Calculated properties

At the r2SCAN meta-GGA level, W3MoGeSi7 [Cm] (-1.2% biaxial strain in the (001) plane) shows a longest distance from Ge to its first shell of neighbours of 2.668 Å and a strain normal to the (001) plane of 0.570 %.
At the r2SCAN meta-GGA level, TaReS4 [P-6m2, #187] shows a density of states within about 0.2 eV of the Fermi level of 0.676 states/eV per atom.
At the GGA-PBE level, Pb3Zn2S3Se2 [Cm, #8] shows a volume of 28.2 Å³/atom.
According to EAM (force field), L12 CuNi3 has a shear modulus (Hill average) of 81.95 GPa, a Young's modulus (Hill average) of 211.5 GPa, an elastic constant C11 of 231.4 GPa, an elastic constant C12 of 136.6 GPa, an elastic constant C44 of 118.3 GPa and a Poisson's ratio (Hill average) of 0.290.
According to GGA-PBE, BaSrTi2O6 [Cm, #8] (+5.4% shear strain between [100] and [010]) has an energy relative to the unstrained cell of 2.333 meV/atom and a shear stress of 1.552 GPa.
According to PET-OMat-S (machine-learned potential), SnCdGe2Sb4 [Cm, #8] (remark: without LO-TO splitting) has a highest zone-center phonon frequency of 209 cm-1.
At the GGA-PBE level, Mn3SnP [R-3m, #166] shows a density of states within about 0.4 eV of the Fermi level of 0.583 states/eV per atom and a largest spin moment on one atom of 2.667 μB.
At the GLLB-SC level, MoSeTe [P-6m2, #187] (-2.4% biaxial strain in the (0001) plane) shows a calculated band gap of 0.49 eV.
According to PET-OMAD-S+D3(BJ) (machine-learned potential), Sc3Al2N5 [R-3m] (-1.2% biaxial strain in the (0001) plane) has an energy relative to the unstrained cell of 4.734 meV/atom and a mean in-plane stress, positive in tension of -6.631 GPa.
At the GGA-PBE level, NbN [I41md] (-2.25% biaxial strain in the (001) plane) shows a volume of 10.6 Å³/atom. When unstrained NbN (Fm-3m) is measured, the volume is 10.47 Å³/atom (diffraction).
At the EAM (force field) level, TaCuAl10 [R-3, #148] shows an elastic constant C44 of 17.31 GPa, a Poisson's ratio (Hill average) of 0.371, a longitudinal speed of sound in a polycrystal of 5.123 km/s, a transverse speed of sound in a polycrystal of 2.318 km/s and an elastic Debye temperature of 306.1 K.
According to GGA-PBEsol, BaF2 [Fm-3m] (on the lattice of SrF2) has a static dielectric constant of 5.5. Measurements on unstrained BaF2 (fluorite, Fm-3m) find a static permittivity of 7.33.
At the LAK level, L10 FePd [P4/mmm] shows a net magnetic moment of 1.74 μB/atom. In experiments on Fe0.5Pd0.5 (alloy, Fm-3m), the saturation moment per atom is 1.604 μB.
According to rev-vdW-DF2, Sn3SSe5 [P3m1, #156] has a volume of 25.7 Å³/atom.
According to GGA-PBEsol, HgS [P6_3mc, #186] (started as P63mc (form 2)) has a formation energy of -0.17 eV/atom. In the lab, HgS (α (cinnabar), P3121) shows a formation enthalpy of -58.2 kJ/mol, or -0.302 eV/atom (298 K).
At the RPBE level, TaNO [C2/m] (+1.6% uniaxial strain along [100]) (remark: doubtful) shows a mean electron effective mass of 0.81 m_e.
According to Stillinger-Weber (force field), Zn5S2Se2Te [I-4m2, #119] (remark: without LO-TO splitting) has a highest zone-center phonon frequency of 443 cm-1.
At the TPSS level, hexagonal BN (-1% biaxial strain in the (0001) plane) shows a mean electron effective mass of 0.52 m_e.
According to r2SCAN meta-GGA, PaN [P6_3/mmc, #194] has a bulk modulus of 198 GPa.
According to GGA-PBE, Sb4N5 [I4/m, #87] has a volume of 15.4 Å³/atom.
At the HSE06@PBE level, a 2D sheet of ordered W0.5Mo0.5Se2 (+0.8% uniaxial strain along a shortest lattice vector) shows an ionization energy of 5.34 eV.
At the rev-vdW-DF2 level, Zr2Ta2TiSe10 [P3m1] shows a volume of 22.9 Å³/atom.
At the GGA-PBEsol level, AgAl [R-3m] (-2% uniaxial strain along [1-100]) shows a lattice constant c of 13.20 Å, a density of 6.925 g/cm³, a mean distance to the nearest neighbour of 2.736 Å, a shortest distance from Ag to its first shell of neighbours of 2.736 Å, a longest distance from Ag to its first shell of neighbours of 2.971 Å and a mean transverse strain of 0.978 %.
According to SevenNet-l3i5 (machine-learned potential), In3Ag5O4 [Pm, #6] has a volume of 19.3 Å³/atom.